Simulation summary

According to BEEF-vdW, TaPtCl6 (C2/m) has a density of states N(E) averaged over approximately EF ± 0.2 eV of 0.402 states/eV per atom. At the PBEsol+DMFT level, HfMn2AsP (I4mm) shows a theoretical band gap of 0.00 eV. According to PBEsol, TlErS2 (R-3m) has a formation energy of -1.41 eV/atom. At the PET-OMat-S (machine-learned potential) level, GaNiIrCd (F-43m) shows a formation energy of -0.05 eV/atom. At the HSE06 level, beta-PtTi (remark: doubtful: it includes the strain energy of another functional's geometry) shows a formation energy of -0.86 eV/atom. At the HSE06 level, ordered In0.6Al0.4P0.2Sb0.8 (C2) shows an a of 13.88 Å, a unit cell dimension b of 6.250 Å, a c of 9.852 Å, a theoretical density of 5.005 g/cc, an average nearest-neighbor distance of 2.589 Å and an angle β between the conventional lattice vectors a and c of 134.6 °. At the TM level, Cu2BeGeS4 (Aem2) (remark: doubtful) shows a harmonic average of the effective mass of holes over crystal directions of 0.950 m₀. According to LDA, In4GaP5 (I-4) has a formation energy of -0.26 eV/atom. At the HSE06 level, CuInW2S8 (C2/c) shows a theoretical band gap of 0.97 eV. According to r2SCAN+D3(BJ), CB4Cl6O (R3m) (at 1 GPa) has an a of 10.61 Å, a c of 7.273 Å, a theoretical density of 1.995 g/cc and an average nearest-neighbor distance of 1.612 Å. When CB4Cl6O (R3m) at ambient pressure is measured, a = 11.15, c = 7.586 Å (292 K, diffraction). At the LDA level, hexagonal diamond silicon (P63/mmc) (shear strain of +1.5% between the [11-20] and [0001] directions) shows an energy relative to the unstrained structure of 0.673 meV/atom and a shear stress of 0.734 GPa. At the LDA level, CsMnCl3 (Pm-3m) (+3% biaxial strain in the (001) plane) shows an average volume per atom of 24.5 Å³ per atom. Measurements on unstrained CsMnCl3 (R3m) find a volume of 28.11 Å³/atom (diffraction). At the rMS-RPBEl level, MnAu3NaTe4 (P-43m) (in the unit cell of NaAu3TiTe4) shows a net magnetic moment μ of 0.35 μ_B/atom. At the r2SCAN level, CoNbTa2Zr2 (C2/m) (uniaxial ε_[001] = +2%, ε⊥ = 0) shows a density of states N(E) averaged over approximately EF ± 0.2 eV of 0.658 states/eV per atom, an energy relative to the unstrained structure of 5.532 meV/atom and a uniaxial stress σ (positive in tension) of 4.831 GPa. At the PBEsol level, AlPd3 (Pm-3m) shows a bulk modulus of 192 GPa. According to WC, rocksalt tungsten carbide (remark: without LO-TO splitting) has a highest phonon wavenumber at q = 0 (without LO–TO splitting) of 413 cm⁻¹. At the PBEsol level, Ag3AsSe3 (R3c) shows an average volume per atom of 22.2 Å³ per atom. In the lab, Ag3AsSe3 (R3c) shows a volume of 23.06 Å³/atom (diffraction). According to BEEF-vdW, Ag2IrI6 (R-3) has a density of states N(E) averaged over approximately EF ± 0.2 eV of 1.184 states/eV per atom. According to r2SCAN, CuPdTi2Hf2 (Cmmm) (under biaxial strain of -3.6% in the (001) plane, other dimensions fixed) has a density of states N(E) averaged over approximately EF ± 0.2 eV of 0.573 states/eV per atom, an energy relative to the unstrained structure of 47.13 meV/atom and an average in-plane stress (tensile positive) of -12.90 GPa. According to HSE06, chromium (Fm-3m) has a density of states N(E) averaged over approximately EF ± 0.2 eV of 1.149 states/eV per atom, a Fermi-surface average of vF of 4.781 10⁵ m/s and a structural energy difference ΔE relative to the bcc phase of 624.2 meV/atom. According to HSE06, Ga3W2Ti (Cmmm) has a min. optical phonon freq. at Γ (imag. as negative) of -32.77 cm⁻¹. At the rVV10 level, C14H22CuN4 (P-1) (at 0.5 GPa) (remark: doubtful: the cell isn't fully relaxed) shows an average volume per atom of 7.9 Å³ per atom. Experimentally, C14H22CuN4 (P-1) at ambient pressure has a volume of 8.91 Å³/atom (173 K, diffraction). At the HSE06 level, Ta2MnPt9 (P4/mmm) shows a theoretical band gap of 0.00 eV. According to PBEsol+DMFT, MoVS2Se2 (R3m) (biaxial ε∥ = -0.8%, (0001) plane) has a maximum long-time d-shell magnetic moment in the paramagnetic phase of 0.502 μ_B, a largest instantaneous d-shell moment m_inst of 1.840 μ_B and a quasiparticle mass enhancement of 1.474.